First-principles data

formula; space group; system; theory; remark; result; expt.
SnSb2Te4; -; atomically thin sheet; LDA; -; effective mass of electrons 0.09 mₑ; -
InGa2Al2As5; No. 8; -2% equibiaxial strain in (001); r²SCAN; -; theoretical lowest direct bandgap 1.361 eV; -
ZnB4Ge; No. 47; 9 GPa; LDA; -; mean density of states in a window of roughly ±0.2 eV centred on EF 0.175 states/eV per atom; -
ZrSiO4; No. 115; -; GW (G0W0@PBEsol); -; theoretical Eg 3.62 eV; ZrSiO4 (amorphous): band gap 6.0 eV
Sc2GaAl2N5; No. 12; -; PET-MAD-S 1.6+D3(BJ) (machine-learned potential); -; bulk modulus B 229 GPa; -
LuPd2; No. 139; -; PET-OMat-S (machine-learned potential); -; average volume per atom 18.4 Å3/atom; -
Cd3Zn3STe5; Cm; -; PET-OMAD-S (machine-learned potential); without LO-TO splitting; highest phonon wavenumber at q = 0 (without LO–TO splitting) 263 cm^-1; -
CoCu3Al3; No. 44; +1.5% equibiaxial strain in (100); GGA-PBEsol; -; longest Co bond length in the first coordination shell 2.738 Å; -
MgCdZn2S4; No. 38; -; GGA-PBEsol; -; "shear sound speed (polycrystalline) 2.500 km/s; elastic-constant Debye temperature TD 301.3 K"; -
Cu2InGaO4; C2/m; +2% uniaxial strain along [001]; r2SCANh+D4; -; theoretical Eg 1.58 eV; -
TaInAs; No. 5; -; PET-OMat-S (machine-learned potential); -; average volume per atom 19.6 Å3/atom; -
GaAl2N3; No. 156; +1% equibiaxial strain in (0001); GGA-PBEsol; -; effective mass of electrons 0.27 mₑ; -
V; Im-3m; -; MACE-MPA-0 (machine-learned potential); -; "longitudinal acoustic velocity (polycrystalline average) 5.759 km/s; shear sound speed (polycrystalline) 1.780 km/s; elastic-constant Debye temperature TD 255.4 K"; longitudinal speed of sound 5.93 km/s (polycrystal, 295 K, ultrasonic interferometry), transverse speed of sound 2.756 km/s (bcc, polycrystal, powder-sintered, textured), Debye temperature 380 K (low-temperature value)
VPtSi; No. 216; using the VNiSi cell parameters; GGA-PBEsol; -; net magnetic moment μ 0.28 μB per atom; -
tetrataenite (NiFe); -; -; optB88-vdW; doubtful: it includes the strain energy of another functional's geometry; energy per atom referenced to the P4mm structure -29.08 meV/atom; -
CuIn2SnO6; No. 187; (0001) biaxial strain, ε∥ = +1%, ε⊥ = 0; r²SCAN; -; net magnetic moment μ 0.12 μB per atom; -
ordered RuGe0.25Si0.75; No. 146; -; MACE-MPA-0 (machine-learned potential); -; average volume per atom 13.6 Å3/atom; -
Fe3Co2Ni; No. 123; (001) biaxial strain, ε∥ = +3%, ε⊥ = 0; PET-OMat-S (machine-learned potential); -; "E(ε) − E(0) 22.27 meV/atom; ⟨σ∥⟩ (tension positive) 9.918 GPa"; -
RbCr4F13; No. 82; -; PBE+U; -; net magnetic moment μ 0.67 μB per atom; -
ordered Mg0.75Zn0.25S; No. 221; -; GW (G0W0@PBE); doubtful: the step to a band edge, which was taken from another method's bands, may not hold here; theoretical Eg 1.09 eV; -
InGaAl2Sb4; No. 1; 46% unlike-species pairs, Cm ordering; r²SCAN; -; theoretical Eg 0.75 eV; -
LaAg2; No. 191; -; GGA-PBE; -; "mean density of states in a window of roughly ±0.2 eV centred on EF 0.901 states/eV per atom; Fermi-surface average of vF 4.114 10⁵ m/s"; -
GaAl2PAs2; P3m1; -; GW (G0W0@PBE); -; theoretical Eg 1.80 eV; -
TeMoO6; No. 11; -; rVV10; -; E_f -1.32 eV per atom; -
GeSb2Se2Te2; R-3m; -; rVV10; -; "density ρ 5.997 g/cc; average distance from each atom to its closest neighbor 2.959 Å; unit cell dimension a 4.238 Å; lattice parameter c 38.95 Å; mean distance d_avg of the 3 nearest atoms from the Sb site 3.020 Å"; -
WReSe4; P-6m2; -; PBE+D3(BJ); -; "density ρ 9.745 g/cc; average distance from each atom to its closest neighbor 2.529 Å; unit cell dimension a 3.258 Å; lattice parameter c 12.71 Å; mean distance d_avg of the 6 nearest atoms from the W site 2.532 Å"; -
ZrHfN; No. 31; using the ZrTiN cell parameters; GGA-PBE; -; mean density of states in a window of roughly ±0.2 eV centred on EF 0.459 states/eV per atom; -
MnNiP2S6; No. 5; (001) biaxial strain, ε∥ = +2.4%, ε⊥ = 0; rev-vdW-DF2; -; net magnetic moment μ 0.30 μB per atom; -
Ba3NiTa2O9; No. 164; -; r²SCAN; doubtful; effective mass of electrons 1.49 mₑ; -
HfGeO4; No. 115; 3 GPa; LDA; -; theoretical Eg 1.27 eV; -
Hf5NbN6; No. 10; -; GGA-PBEsol; -; mean density of states in a window of roughly ±0.4 eV centred on EF 0.304 states/eV per atom; -
TaNb5N6; No. 12; +1% equibiaxial strain in (001); PET-MAD-S 1.6 (machine-learned potential); -; average volume per atom 10.9 Å3/atom; -